{"formula": "ordered Sn0.5Ge0.5O2", "sg": "No. 13", "case": "(100)-plane biaxial strain: -2.4%", "xc": "DFT (r2SCAN)", "remark": "without LO-TO splitting", "highest zone-center phonon [cm-1]": 815}
{"formula": "HgZnSeTe", "sg": "No. 160", "xc": "DFT (PBEsol)", "formation energy [eV/atom]": -0.33}
{"formula": "B2 RhAl", "sg": "No. 221", "xc": "MACE-MPA-0 (machine-learned potential)", "bulk modulus [GPa]": 204}
{"formula": "Ti2Nb3Mo3", "sg": "No. 25", "case": "(010)-plane biaxial strain: +2.4%", "xc": "DFT (r2SCAN)", "density of states within about 0.2 eV of the Fermi level [states/eV per atom]": 1.246, "energy relative to the unstrained cell [meV/atom]": 11.06, "mean in-plane stress, positive in tension [GPa]": 3.902}
{"formula": "MgAuAl", "sg": "No. 216", "xc": "DFT (PBE)", "density [g/cm³]": 6.791, "mean distance to the nearest neighbour [Å]": 2.701, "lattice constant a [Å]": 6.239, "mean distance from the Mg site to its 4 nearest neighbours [Å]": 2.701}
{"formula": "ordered CdSe0.5Te0.5", "sg": "No. 156", "xc": "DFT (r2SCAN)", "volume [Å³/atom]": 32.0}
{"formula": "LiCoF4", "sg": "P21/c", "case": "+2% uniaxial strain along [100]", "xc": "DFT (PBE)", "remark": "not the ground state", "volume [Å³/atom]": 11.3, "expt.": "unstrained LiCoF4 (P21/c): volume = 10.61 Å³/atom (diffraction)"}
{"formula": "LaGe3", "sg": "No. 221", "xc": "DFT (PBEsol)", "formation energy [eV/atom]": -0.51}
{"formula": "ScGaO3", "sg": "No. 161", "case": "in the ScAlO3 lattice", "xc": "mBJ", "remark": "doubtful", "electron effective mass [m_e]": 3.28}
{"formula": "ordered In0.5Al0.5N", "sg": "No. 31", "case": "pressurized to 1.5 GPa", "xc": "HSE03", "theoretical smallest direct gap [eV]": 1.887, "expt.": "In0.5Al0.5N (alloy, wurtzite, P63mc): optical gap = 2.56 eV (film, sputtered on sapphire, degenerate n-type 10^20-10^21 cm-3, Burstein-Moss shifted)"}
{"formula": "O3-NaCoO2", "sg": "No. 166", "xc": "B3LYP", "remark": "doubtful: the step to a band edge, which was taken from another method's bands, may not hold here", "theoretical smallest direct gap [eV]": 4.366}
{"formula": "Ge2Si", "sg": "No. 119", "case": "(001)-plane biaxial strain: +2%, cell clamped out of plane", "xc": "HSE06@PBE", "theoretical smallest direct gap [eV]": 0.851}
{"formula": "ordered Hf0.25Zr0.75O2", "sg": "No. 121", "xc": "DFT (PBEsol)", "theoretical band gap [eV]": 4.02}
{"formula": "Ti3AlC", "sg": "No. 221", "xc": "DFT (PBEsol)", "lattice constant a [Å]": 4.141, "density [g/cm³]": 4.269, "mean distance to the nearest neighbour [Å]": 2.242, "expt.": "a = 4.16 Å (perovskite)"}
{"formula": "WNi", "sg": "No. 166", "xc": "DFT (PBEsol)", "formation energy [eV/atom]": 0.23}
{"formula": "NbIrAl2", "sg": "No. 119", "xc": "MACE-MPA-0 (machine-learned potential)", "formation energy [eV/atom]": -0.49}
{"formula": "LaNiBN", "sg": "No. 129", "xc": "DFT (PBE)", "density of states within about 0.2 eV of the Fermi level [states/eV per atom]": 0.451}
{"formula": "CoTiAl2", "sg": "No. 160", "xc": "EAM (force field)", "remark": "doubtful: it relaxed to a cell whose proportions differ from the given one's by over 8%", "shear modulus (Hill average) [GPa]": 38.14, "Young's modulus (Hill average) [GPa]": 100.4, "elastic constant C11 [GPa]": 159.9, "elastic constant C12 [GPa]": 73.03, "elastic constant C13 [GPa]": 52.99, "elastic constant C33 [GPa]": 144.1}
{"formula": "Ge3Si3N8", "sg": "C2", "case": "-1.6% biaxial strain in the (001) plane", "xc": "DFT (PBEsol)", "longest distance from N to its first shell of neighbours [Å]": 1.860, "strain normal to the (001) plane [%]": 0.954}
{"formula": "CuSe", "sg": "No. 129", "xc": "PET-OMat-S (machine-learned potential)", "remark": "doubtful: it includes the strain energy of another functional's geometry", "formation energy [eV/atom]": -0.08, "expt.": "CuSe (α, P63/mmc): formation enthalpy = -39.5 kJ/mol (298.15 K, direct synthesis calorimetry)"}
{"formula": "InGa5N6", "sg": "No. 8", "case": "uniaxially strained by +3% along [001]", "xc": "DFT (LDA)", "electron effective mass [m_e]": 0.14}
{"formula": "rock-salt ScN", "xc": "GW (G0W0@PBE)", "theoretical smallest direct gap [eV]": 1.779, "expt.": "smallest direct gap = 2.1 eV (rock-salt)"}
{"formula": "AgGaC", "sg": "No. 216", "xc": "PET-OMAD-S (machine-learned potential)", "remark": "without LO-TO splitting", "highest zone-center phonon [cm-1]": 164}
{"formula": "ilmenite-type MgSnO3", "sg": "R-3", "case": "-0.5% biaxial strain in the (0001) plane", "xc": "DFT (PBEsol)", "lattice constant a [Å]": 5.253, "lattice constant c [Å]": 14.15, "density [g/cm³]": 5.628, "mean distance to the nearest neighbour [Å]": 2.040, "shortest distance from O to its first shell of neighbours [Å]": 2.037, "longest distance from O to its first shell of neighbours [Å]": 2.183, "expt.": "unstrained MgSnO3 (rhombohedral, R-3): a = 5.234 Å"}
{"formula": "LaAlO3", "sg": "No. 140", "case": "(001)-plane biaxial strain: +2%", "xc": "DFT (PBE)", "volume [Å³/atom]": 11.4, "expt.": "unstrained LaAlO3 (Pm-3m): volume = 11.11 Å³/atom (diffraction)"}
{"formula": "Li2TaNbO6", "sg": "No. 99", "xc": "DFT (PBE)", "density [g/cm³]": 4.999, "mean distance to the nearest neighbour [Å]": 1.942, "lattice constant a [Å]": 3.940, "lattice constant c [Å]": 8.212, "mean distance from the Li site to its 12 nearest neighbours [Å]": 2.708}
{"formula": "TiMoS3Se", "sg": "P3m1", "case": "-1% uniaxial strain along [11-20]", "xc": "PBE+D3(BJ)", "lattice constant a [Å]": 3.248, "lattice constant c [Å]": 12.09, "density [g/cm³]": 4.825, "mean distance to the nearest neighbour [Å]": 2.423, "shortest distance from Se to its first shell of neighbours [Å]": 2.542, "longest distance from Se to its first shell of neighbours [Å]": 2.546}
{"formula": "InGa3Se2S2", "sg": "P3m1", "case": "+1.5% uniaxial strain along [1-100]", "xc": "PBE0@PBE", "theoretical smallest direct gap [eV]": 2.253}
{"formula": "HfZr2O6", "sg": "No. 71", "case": "pressurized to 3 GPa", "xc": "PET-OMAD-S (machine-learned potential)", "volume [Å³/atom]": 10.6}
{"formula": "PbSnO2", "sg": "No. 99", "case": "uniaxially strained by +1.5% along [110], zero transverse strain", "xc": "rev-vdW-DF2", "remark": "doubtful", "hole mass (harmonic mean over directions) [m_e]": 1.923}
{"formula": "GeSi2O6", "sg": "C2", "case": "+1% uniaxial strain along [001]", "xc": "rigid-ion Morse (force field)", "volume [Å³/atom]": 13.9}
{"formula": "Cu2ZnPbS4", "sg": "No. 121", "xc": "PET-OMAD-S (machine-learned potential)", "bulk modulus [GPa]": 69}